Simulation summary

According to DFT-PBEsol, rock-salt ZrN (Fm-3m) ((110) biaxial strain, ε = +1.6%) has a DOS near E<sub>F</sub> (about ±0.2 eV) of 0.329 states/eV per atom, a mean Fermi speed of 10.08 10⁵ m/s, an orientationally averaged unscreened plasma frequency of 8.680 eV, an orientation-averaged ρλ product of 6.841 10⁻¹⁶ Ω m², a strain energy of 8.962 meV/atom and a mean biaxial stress (tension positive) of 7.569 GPa. Experiment gives ZrN (Fm-3m) a plasma energy of 8.08 eV (film, Drude-Lorentz fit to a published dielectric function).
According to DFT-PBEsol, Cd<sub>2</sub>InTlF<sub>4</sub>Cl<sub>2</sub> (I4mm) (pressurized to 1 GPa) has a min. optical phonon freq. at Γ (imag. as negative) of 44.65 cm^-1.
According to DFT-r2SCAN, Al<sub>3</sub>Fe<sub>5</sub> (Im-3m) (remark: without LO-TO splitting) has an ω<sub>max</sub>(Γ) of 376 cm^-1.
According to DFT (LDA), VH<sub>4</sub>O<sub>2</sub>Cl<sub>2</sub> (C2/m) (remark: not the ground state) has a largest local spin magnetic moment μ<sub>spin</sub> of 3.040 μB.
At the PET-OMat-S (machine-learned potential) level, NbMnSc<sub>2</sub>O<sub>7</sub> (Cm) (remark: without LO-TO splitting) shows an ω<sub>max</sub>(Γ) of 892 cm^-1.
According to DFT-HSE06, Zn2Pb2Bi3As (C2) has a θ<sub>D</sub> from elastic constants of 155.9 K.
According to r2SCAN+D3(BJ)+SOC, Cd<sub>2</sub>ZnBeS<sub>2</sub>Se<sub>2</sub> (Pm) has a harmonic average of the effective mass of holes over crystal directions of 0.413 m0 and a ΔH<sub>mix</sub> relative to BeCdSSe (Pmc21) and ZnCdSSe (Pmc21) of 8.300 meV/atom.
At the DFT (LDA) level, Zn<sub>2</sub>HgMgTe<sub>4</sub> (P-4m2) (remark: doubtful: it includes the strain energy of another functional's geometry) shows a formation energy per atom of -0.39 eV/atom.
At the DFT (LDA) level, Al<sub>2</sub>GaBN<sub>4</sub> (I-4) shows a volume of 9.2 Å³ per atom.
According to WC, Ba3Mg2Cu2P4 (P-3m1) has a volume of 23.6 Å³ per atom.
According to DFT-PBEsol, Cd3Zn4Se7 (R3m) (-2% biaxial strain in the (0001) plane) has a strain energy of 6.457 meV/atom and a mean biaxial stress (tension positive) of -2.129 GPa.
According to DFT-r2SCAN, NiLaSb<sub>2</sub> (P4/nmm) ((110) biaxial strain, ε = +1%) has a DOS near E<sub>F</sub> (about ±0.2 eV) of 0.626 states/eV per atom, a strain energy of 1.771 meV/atom and a mean biaxial stress (tension positive) of 1.137 GPa.
At the DFT-r2SCAN level, ZrY<sub>2</sub>Mg<sub>3</sub> (P4/mmm) shows a ρ<sub>0</sub> × λ (∥ c) of 42.44 10⁻¹⁶ Ω m².
At the PET-OMAD-S (machine-learned potential) level, ordered Ta<sub>0.5</sub>Nb<sub>0.5</sub>N (Pmc2<sub>1</sub>) shows a min. optical phonon freq. at Γ (imag. as negative) of 87.61 cm^-1.
According to rev-vdW-DF2, RhP (Pnma) has a volume of 14.3 Å³ per atom.
At the DFT-PBEsol level, RbCsTe (F-43m) shows a volume of 53.5 Å³ per atom.